DFT results

According to MACE-MPA-0 (machine-learned potential), Co3 Ni3 Pd2 (P3m1) has an atomic volume of 12.3 A^3/atom.

According to rVV10, C6H4BrNO3 (P21/c) has an atomic volume of 11.7 A^3/atom. In experiments on it, the volume is 12.58 Å³/atom (293 K, diffraction).

At the PET-OMat-S (machine-learned potential) level, IrNi (Pm-3m) shows an atomic volume of 12.6 A^3/atom.

According to PBEsol, Mg2 O6 Pb1 Zr1 (R3) (+3% biaxial strain in the (0001) plane) has an atomic volume of 12.2 A^3/atom.

According to PET-OMAD-S (machine-learned potential), Sc6AlGaN8 (C2) has an atomic volume of 10.6 A^3/atom.

According to PET-OMat-S (machine-learned potential), Ag1 In4 Li1 Pb2 Sr2 (Amm2) has an atomic volume of 28.5 A^3/atom.

According to SCAN, L12 YPd3 (Pm-3m) has an atomic volume of 17.0 A^3/atom. Experimentally, it has a volume of 16.74 Å³/atom (diffraction).

According to SevenNet-0 (machine-learned potential), Ca3OTe2 (P-3m1) has an atomic volume of 25.9 A^3/atom.

According to WC, PbBF5 (Pmn21) has an atomic volume of 12.2 A^3/atom.

At the PBEsol level, cubic KZnF3 (-1.2% biaxial strain in the (110) plane) shows an atomic volume of 13.2 A^3/atom. In experiments on unstrained KZnF3 (Pm-3m), the volume is 13.29 Å³/atom (diffraction).

At the BEEF-vdW level, In1 N1 Sc1 Y2 (P4/mmm) shows an atomic volume of 21.0 A^3/atom.

At the SevenNet-l3i5 (machine-learned potential) level, δ′-Ti2N shows an atomic volume of 12.8 A^3/atom. When Ti2N (I41/amd) is measured, the volume is 12.58 Å³/atom (diffraction).

At the r²SCAN level, Cr3 Se2 Te2 (C2/m) (spins ferromagnetic) shows an atomic volume of 22.8 A^3/atom.

At the SevenNet-0 (machine-learned potential) level, Ga4 Mn1 Ni5 (P4/mmm) (at 10 GPa) (remark: doubtful: it relaxed to a cell whose proportions differ from the given one's by over 8%) shows an atomic volume of 11.8 A^3/atom.

At the PET-OMat-S (machine-learned potential) level, Mo6 Pt7 (R-3m) shows an atomic volume of 16.0 A^3/atom.

According to LDA, C14H8ClNO2 (P212121) has an atomic volume of 9.6 A^3/atom. When C14H8ClNO2 (P212121) is measured, the volume is 10.99 Å³/atom (294 K, diffraction).

According to PET-OMat-S (machine-learned potential), Ca1 Co1 Cu4 O6 (Pmm2) has an atomic volume of 11.5 A^3/atom.

At the PBEsol level, C15 PuAl2 (remark: not the ground state) shows an atomic volume of 19.2 A^3/atom.

According to PET-OMat-S (machine-learned potential), AgCu8 (P-31m) has an atomic volume of 12.5 A^3/atom.

At the PBEsol level, Cr1 Sc1 W1 (Imma) shows an atomic volume of 16.2 A^3/atom.

According to rigid-ion Morse (force field), O5 Sc2 Sr2 (P4/mmm) (-1.5% biaxial strain in the (100) plane) has an atomic volume of 14.6 A^3/atom.

At the GFN1-xTB (tight binding) level, S5 Ti3 (C2/c) shows an atomic volume of 17.9 A^3/atom.

At the LDA level, Ag1 Cd2 Sc1 (Fm-3m) shows an atomic volume of 18.0 A^3/atom.

At the rMS-RPBEl level, Cr1 N1 Ti1 (P4/nmm) shows an atomic volume of 10.4 A^3/atom.